First-principles data

Calculations on NaRbLa2O4 (space group P-6m2) with HSE06 yield a computed energy gap of 5.08 eV. With HSE06+D3, we obtain for LiO2Br (space group P42/ncm) (+1.2% biaxial strain in the (001) plane) a computed energy gap of 3.24 eV. Calculations on Rb5AgO2Te (space group P4/mmm) (keeping the Cs5AgO2Te lattice) with evGW0@r2SCAN yield a computed energy gap of 2.55 eV. With mBEEF, we obtain for CuPtNiGa (space group P4/nmm) a computed energy gap of 0.00 eV. With M08-SO, we obtain for Cs2SiH6 (space group Fm-3m) (-2% uniaxial strain parallel to [001]) a computed energy gap of 5.08 eV. Calculations on BaLaPSe (space group R3m) (keeping the SrLaPSe lattice) with HSE06 yield a computed energy gap of 1.30 eV. Calculations on BaAlO3 (space group Pm-3m) with r2SCAN-L yield a computed energy gap of 0.00 eV. Calculations on Hf2ReS3Se3 (space group Cm) with HSE06+D3(BJ) yield a computed energy gap of 0.00 eV. Calculations on Ag4Zn2TiGeSe8 (space group C2) with AM05 yield a computed energy gap of 0.81 eV. Calculations on Ba2In6Cd (space group P-3m1) with HSE06 yield a computed energy gap of 0.00 eV. Calculations on HfS3 (space group P2_1/m) with SCAN0 yield a computed energy gap of 2.84 eV. As measured, HfS3 (P21/m) has a band gap of 2.45 eV (monoclinic P2_1/m, single crystal, UV-VIS absorption). Calculations on C3H6N6O5 (space group P2_1/c) (pressurized to 6 GPa) with PBEsol+D3(BJ) yield a computed energy gap of 1.75 eV. Calculations on RbAgC2 (space group P4/mmm) with CAM-B3LYP yield a computed energy gap of 6.46 eV. Calculations on Zr4Co7Ge6 (space group Im-3m) with PBEsol yield a computed energy gap of 0.00 eV. With r2SCAN+D3(BJ), we obtain for K5CuAs2 (space group R-3m) a computed energy gap of 1.07 eV. Calculations on Bi2Ge2O7 (space group Fd-3m) (-1.2% uniaxial strain parallel to [001]) with r2SCAN yield a computed energy gap of 2.85 eV. With HSEsol, we obtain for Na2CuCl3 (space group I4/mmm) a computed energy gap of 2.97 eV. Calculations on Pt (space group R-3m) (-2% equibiaxial strain in (0001)) with TM yield a computed energy gap of 0.00 eV. In experiments on unstrained Pt (phase not stated), the band gap is 0 eV (a metal, no gap). Calculations on Co4PdPt3 (space group P-6m2) with PBEsol+DMFT yield a computed energy gap of 0.00 eV. With PBEsol+SOC, we obtain for Be8HfTi3 (space group Fmmm) (keeping the Be8HfZr3 lattice) a computed energy gap of 0.00 eV. Calculations on MnCo3 (space group P63/mmc) (on the lattice of WCo3) with HSE06 yield a computed energy gap of 0.00 eV. Calculations on BeCd5Te6 (space group P3m1) with HSE06 yield a computed energy gap of 1.69 eV. With evGW0@r2SCAN, we obtain for C4H12Br4FeP (space group F-43m) (pressurized to 0.5 GPa) a computed energy gap of 5.64 eV. With HSE06, we obtain for CeY2In3 (space group P4/mmm) a computed energy gap of 0.00 eV.